{"compound": "orthorhombic germanium(II) selenide", "system": "(001) biaxial strain, ε_∥ = +3%, ε_⊥ = 0", "method": "HSE06 hybrid DFT", "theoretical smallest direct gap [eV]": 1.625, "expt.": "unstrained GeSe (orthorhombic layered, Pnma): smallest direct gap = 1.21 eV (300 K, photoreflectance)"}
{"compound": "monoclinic trimagnesium diphosphide", "space_group": "C2/m, #12", "method": "HSE06 hybrid DFT", "theoretical smallest direct gap [eV]": 2.535, "expt.": "Mg3P2 (Ia-3): band gap = 1.6 eV (approximate value)"}